DFT results

Crystal & Symmetry & Case & Functional & Volume per atom [Å³/atom] & lab value \\
\hline
ordered Ge₀.₃₇₅Si₀.₆₂₅ & #160 & - & GFN1-xTB (tight binding) & 22.8 & - \\
Pb₂Pt & #225 & - & r2SCAN & 25.7 & - \\
AuSbSn & #216 & - & PBEsol & 25.4 & - \\
CuGaLaNi & #160 & -3% strain applied along the [11̄00] axis & HSE03 & 19.0 & - \\
Co₂FeRuSc₂Zr₂ & #107 & - & HSE06 & 15.8 & - \\
Al₃As₂N & #119 & +0.75% strain applied along the [110] axis & mBEEF & 17.7 & - \\
A15 AuNb₃ & - & - & TM & 17.5 & volume = 17.66 Å³/atom (diffraction) \\
GeTeZr & #129 & - & PET-OMAD-S (machine-learned potential) & 21.1 & volume = 21.42 Å³/atom (diffraction) \\
AgAlGa₂La & #119 & - & PBEsol+U & 19.9 & - \\
ordered AuZn₂Ge₀.₅Si₀.₅ & #187 & - & MACE-MPA-0 (machine-learned potential) & 17.2 & - \\
Al₇AsP₃Sb₃ & #160 & - & r2SCAN & 24.5 & - \\
Mo₅Nb₄Ta₂W & #139 & - & PBEsol & 16.3 & - \\
tetragonal C₂Y & - & -2% strain applied along the [110] axis & HISS & 13.6 & unstrained C2Y (I4/mmm): volume = 13.95 Å³/atom (diffraction) \\
ilmenite-type MnNiO₃ & - & - & HSE06 & 9.4 & - \\
Al₄La & #139 & - & r2SCAN & 21.2 & - \\
Cs₂Se₄TaTl & #121 & - & r2SCAN+D3(BJ)-ATM & 36.8 & - \\